Y2Pd5Ga [I4mm] | r2SCAN | bulk modulus: 103 GPa
Sc4Ru3Ge [R-3m] | r2SCAN | bulk modulus: 139 GPa
ScMn2Pd5 [I4/mmm] | r2SCAN | bulk modulus: 149 GPa
Cs2Li2SiO4 [P-1] | r2SCAN | bulk modulus: 44 GPa
BaReH9 [P6_3/mmc] | r2SCAN | bulk modulus: 34 GPa [measured: bulk modulus = 23.9 GPa (powder, X-ray diffraction in a diamond anvil cell to 33 GPa)]
Cd2TeSe [I-42d] | r2SCAN+rVV10 | bulk modulus: 48 GPa
Mg7Zn5 [C2/m] | r2SCAN | bulk modulus: 52 GPa
CaSc2Mg3 [P4/mmm] | r2SCAN | bulk modulus: 41 GPa
TiWP [P-62m] | r2SCAN | bulk modulus: 235 GPa
CsGdCdSe3 [Cmcm] | r2SCAN+rVV10 | bulk modulus: 27 GPa
RhPtZn6 [Pmm2] | r2SCAN | bulk modulus: 142 GPa
Ca5YSe6 [C2/m] | r2SCAN+rVV10 | bulk modulus: 59 GPa
La6ScSe8 [Fm-3m] | r2SCAN+rVV10 | bulk modulus: 67 GPa
ordered Nb2W2.5Mo0.5 [P4/mmm] | r2SCAN | bulk modulus: 255 GPa
TaNbRhPt [Pmmm] | r2SCAN | bulk modulus: 254 GPa
KInSe2 [C2/c] | r2SCAN+rVV10 | bulk modulus: 23 GPa